We ran r2SCAN+SOC on Ag₂HgPbTe₄ (silver mercury lead telluride) (space group I4̄2m, #121) and found that its formation energy is -0.14 eV/atom.
When TiPtSSe₃ (space group Pm, #6) is calculated with r2SCAN+D3(BJ), the lattice constant a is 5.885 Å, the lattice constant b is 3.583 Å, the lattice constant c is 5.956 Å, the density is 6.769 g/cm³, the mean distance to the nearest neighbour is 2.423 Å and the β of the conventional cell is 90.43 °.
When LuCoIrGe₂ (lutetium cobalt iridium germanide) (space group I4̄m2, #119) (ε_biax = -1.5% in the (001) plane) is calculated with r2SCAN+SOC, the volume is 15.9 Å³/atom.
When LaCu₄Zn₂ intermetallic (space group I4/mmm, #139) is calculated with HSE06, the density of states within about 0.2 eV of the Fermi level is 0.371 states/eV per atom.
When Y₄AsP₂Se (space group P2/m, #10) is calculated with rVV10, the volume is 24.0 Å³/atom.
We ran PET-OMAD-S (machine-learned potential) on Nb6TeSe (space group Pm-3) and found that its shear modulus (Hill average) is 84.52 GPa, its Young's modulus (Hill average) is 217.1 GPa, its highest zone-centre vibration of the computed cell is 251.5 cm⁻¹, its energy of mixing from Nb3Te and Nb3Se in the Pm-3n structure is 14.89 meV/atom, its Poisson's ratio (Hill average) is 0.284 and its longitudinal speed of sound in a polycrystal is 5.534 km/s.
We ran optPBE-vdW on 2H-SnS₂ (space group P3̄m1, #164) (-3% strain applied along the [11̄00] axis) and found that its volume is 23.9 Å³/atom.
We ran r2SCAN+D3(BJ) on BiSb3S4Te2 (space group Cm) (-1% uniaxial strain along [010]) (remark: without LO-TO splitting) and found that its highest zone-center phonon frequency is 264 cm-1.
We ran PBEsol on Mg₂SnSiN₄ (space group I4̄2m, #121) (-3% strain applied along the [100] axis) and found that its static dielectric constant is 9.6.
We ran r²SCAN on Al₅P₂As₂Bi (space group R3m, #160) and found that its lowest optical phonon at the zone centre (negative if imaginary) is 38.39 cm⁻¹.
When ordered MgSe₀.₅Te₀.₅ (space group R3̄m, #166) is calculated with PBEsol, the mean electron effective mass is 0.24 m_e.
When Pd₄Si (palladium silicide) (space group Cmmm, #65) is calculated with vdW-DF, the formation energy is -0.37 eV/atom.
We ran HSE06 on BaGeF4 (space group Amm2) and found that its calculated band gap is 5.08 eV.
When Y₂NiSi (yttrium nickel silicide) (space group Amm2, #38) is calculated with r²SCAN, the lowest optical phonon at the zone centre (negative if imaginary) is 119.7 cm⁻¹.
We ran r²SCAN on Ba₂SrGa₂O₆ (barium strontium gallium oxide) (space group C2/m, #12) (remark: doubtful) and found that its hole mass (harmonic mean over directions) is 1.548 m_e.
When La₃SbBiAs (space group C2/c, #15) (external pressure of 1.5 GPa) is calculated with r2SCAN+SOC, the volume is 33.0 Å³/atom.
When NiPtF₆ (nickel platinum fluoride) (space group R3̄, #148) (ε_biax = -1.5% in the (101̄0) plane) is calculated with PBEsol, the volume is 11.7 Å³/atom. In experiments on unstrained NiPtF6 (R-3), the volume is 12.00 Å³/atom (diffraction).
When NbSbO₅ (space group P4/n, #85) is calculated with r²SCAN (remark: doubtful: two programs disagree under PBEsol), the mean lattice thermal conductivity at 300 K is 5.026 W/(m K), the lattice thermal conductivity across the c axis at 300 K is 5.278 W/(m K), the lattice thermal conductivity along the c axis at 300 K is 4.522 W/(m K) and the mean lattice thermal conductivity at 300 K with a single isotope of each element is 5.033 W/(m K).
When Sn2PtS4Se2 (space group C2/m) is calculated with PET-OMat-S+D3(BJ) (machine-learned potential), the formation energy is -0.49 eV/atom.
When ZrZnAl₂ intermetallic (space group P4/mmm, #123) is calculated with PBEsol, the lowest optical phonon at the zone centre (negative if imaginary) is 137.6 cm⁻¹.
We ran MGGAC on Ga₄BP₅ (space group I4̄m2, #119) and found that its hole mass (harmonic mean over directions) is 0.287 m_e.
When Ti₃Si₄C₇ (space group R3m, #160) (+2% biaxial strain in (101̄0), no Poisson relaxation) is calculated with r²SCAN, the static dielectric constant is 17.4.
We ran PET-OMat-S (machine-learned potential) on MgPtAs (magnesium platinum arsenide) (space group F4̄3m, #216) (remark: without LO-TO splitting) and found that its highest zone-center phonon frequency is 248 cm-1.
When Sr₂MgAlIn₂ intermetallic (space group Cm, #8) (+0.75% strain applied along the [010] axis) is calculated with PBEsol+D3(BJ), the density of states within about 0.2 eV of the Fermi level is 0.436 states/eV per atom.
We ran r²SCAN on K₂SrMg₂S₄ (potassium strontium magnesium sulfide) (space group C2/m, #12) and found that its calculated band gap is 3.06 eV.
When Ga5As4Sb (space group Cm) is calculated with PBEsol0, the calculated band gap is 1.52 eV.
We ran HSE06 on Ba₂AlSbO₆ (space group Fm3̄m, #225) (remark: doubtful) and found that its hole mass (harmonic mean over directions) is 0.962 m_e.
We ran PET-OMat-S (machine-learned potential) on Zr₃Ti₃Ge₂Si (space group P6̄2m, #189) and found that its volume is 18.1 Å³/atom.
We ran PBEsol on AuCu₂Al intermetallic (space group Pmmm, #47) and found that its lowest optical phonon at the zone centre (negative if imaginary) is 123.8 cm⁻¹.
We ran LDA on TiNiIn (space group P63/mmc) and found that its formation energy is -0.33 eV/atom.
When Ni₂Sn₃ intermetallic (space group P3̄m1, #164) is calculated with r²SCAN (remark: without LO-TO splitting), the highest zone-center phonon frequency is 178 cm-1.
We ran PBEsol+DMFT on YTiPO (space group P4/nmm, #129) (keeping the YRuPO lattice) and found that its largest lasting moment of a d shell in the paramagnet is 0.154 μB, its largest instantaneous moment of a d shell is 1.615 μB and its mass enhancement of the quasiparticles is 1.192.